Computed values

Q: What does HSE give for Sn<sub>2</sub>Hg<sub>2</sub>MgSe<sub>5</sub> (space group R3m)?
A: The calculated E<sub>g</sub> is 0.0 eV.

Task: estimate the r²SCAN result for Rb<sub>2</sub>TeO<sub>2</sub>F<sub>4</sub> (space group I4/m) (-0.8% strain applied along the [001] axis).
Answer: calculated E<sub>g</sub> 4.1 eV

Q: What does vdW-DF3-opt2 give for Hg<sub>4</sub>BeS<sub>4</sub>Te (space group R3m)?
A: The calculated E<sub>g</sub> is 0.0 eV.

Q: What does PBE0 give for Zn<sub>2</sub>SSe (space group P6<sub>3</sub>mc)?
A: The calculated E<sub>g</sub> is 3.3 eV.

Q: What does PBEsol+SOC give for MnCuZn6 (space group P4/mmm)?
A: The calculated E<sub>g</sub> is 0.0 eV.

Task: estimate the r2SCAN+rVV10 result for Zr2PtS3Se3 (space group P3m1).
Answer: calculated E<sub>g</sub> 0.5 eV

Task: estimate the GGA-PBEsol result for InVTiHfC (space group Pmmm).
Answer: calculated E<sub>g</sub> 0.0 eV

Q: What does BLYP give for Cs2MnCl4Br2 (space group I4/mmm)?
A: The calculated E<sub>g</sub> is 0.7 eV.

Q: What does HSE give for BaPtAu4 (space group Cmmm) (at 4 GPa)?
A: The calculated E<sub>g</sub> is 0.0 eV.

When ZnAs (Pbca) at ambient pressure is measured, the band gap is 0.9 eV (diffuse reflectance).
Task: estimate the GGA-PBEsol result for CdSb-type ZnAs (at 8 GPa).
Answer: calculated E<sub>g</sub> 0.3 eV

Experimentally, unstrained Pd (Fm-3m) has a band gap of 0 eV (a metal, no gap).
Task: estimate the DFT-LDA result for dhcp Pd (-0.8% strain applied along the [11-20] axis).
Answer: calculated E<sub>g</sub> 0.0 eV

Task: estimate the HSE result for SnHgAg<sub>2</sub>S<sub>3</sub>Se (space group Cm).
Answer: calculated E<sub>g</sub> 0.9 eV

When SiO2 (amorphous, fused silica) is measured, the band gap is 9.0 eV (298 K).
Task: estimate the r²SCAN result for seifertite (SiO2) (space group Pbcn).
Answer: calculated E<sub>g</sub> 6.8 eV

Task: estimate the HSE result for Gd3AlC (space group Pm-3m).
Answer: calculated E<sub>g</sub> 0.0 eV

In the lab, unstrained AuZn (CsCl type, Pm-3m) shows a band gap of 0 eV (a metal, no gap).
Q: What does HSE12s give for AuZn (space group P-6m2) (on the lattice of AuAl)?
A: The calculated E<sub>g</sub> is 0.0 eV.

Task: estimate the HSE12 result for Sn<sub>3</sub>ZrS<sub>7</sub>Se (space group R3m).
Answer: calculated E<sub>g</sub> 1.7 eV